Computed values

Formula, Space group, Case, Functional, E_vac − EF [eV], observed
MnZn3, No. 194, (11-20) surface, DFT-r2SCAN, 4.40, -
Ge3Se2, No. 164, (0001) surface, DFT-r2SCAN, 4.76, -
In8SnO8, No. 225, (111) surface, DFT-r2SCAN, 4.07, -
Ta13Nb2, P42/mnm, (100) surface, DFT-r2SCAN, 3.93, -
TaB, No. 141, (001) surface, DFT-r2SCAN, 4.87, TaB (Cmcm): work function 2.9 eV
K3C4S, No. 166, (0001) surface, r2SCAN+rVV10, 2.76, -
PrRu4B4, No. 86, (130) surface, DFT (LDA), 4.81, -
Ga2TaNb3O12, No. 65, (010) surface, DFT-r2SCAN, 4.08, -
Hf2Ti3RhSb3, No. 193, (0001) surface, DFT-PBEsol, 3.67, -
Li2MgGa, No. 129, (113) surface, DFT-r2SCAN, 3.56, -
ScS, No. 194, (10-12) surface, DFT-r2SCAN, 2.81, -
Hf2Ti3NbN6, C2/m, (131) surface, DFT-r2SCAN, 2.55, -
TaAs2, No. 12, (40-1) surface, r2SCAN+rVV10, 5.10, -
Ti2W3Mo5Re4, No. 123, (112) surface, DFT-PBEsol, 4.45, -
LiB, No. 194, (10-10) surface, DFT-r2SCAN, 1.97, -
Po2Te3, No. 12, (112) surface, r2SCAN+rVV10, 4.81, -
TaSi2, No. 139, (110) surface, DFT-PBEsol, 4.14, TaSi2 (P6422): work function 4.75 eV
FeNi2Pt, No. 123, (221) surface, DFT-r2SCAN, 4.69, -
ScTiRu2, P4/mmm, (114) surface, DFT-PBEsol, 3.80, -
Ti3Mo4C7, R-3m, (01-12) surface, DFT-r2SCAN, 4.13, -
ZrW2N4, Pnnm, (130) surface, DFT-r2SCAN, 4.33, -
Zr6N7, R-3, (02-21) surface, DFT-r2SCAN, 2.53, -
BiInS2, P21/m, (20-1) surface, r2SCAN+rVV10, 5.03, -
Pd2Al, No. 225, (110) surface, DFT-PBEsol, 4.70, -
TiTa2Re2, No. 139, (107) surface, DFT-PBEsol, 4.56, -
La2Mg, No. 139, (110) surface, DFT-r2SCAN, 3.08, -
NiMoN2, No. 194, (10-12) surface, DFT-r2SCAN, 5.10, -
Nb6InSb, No. 200, (201) surface, DFT-PBEsol, 4.19, -
MgSb2, Immm, (013) surface, r2SCAN+rVV10, 4.57, -
CaPt2Be2, No. 139, (001) surface, DFT-r2SCAN, 2.59, -
Ta2NbVIr4Ge4, No. 121, (103) surface, DFT-r2SCAN, 4.52, -
NiB12, No. 166, "(02-21) surface, NSP calculation", DFT-r2SCAN, 4.52, -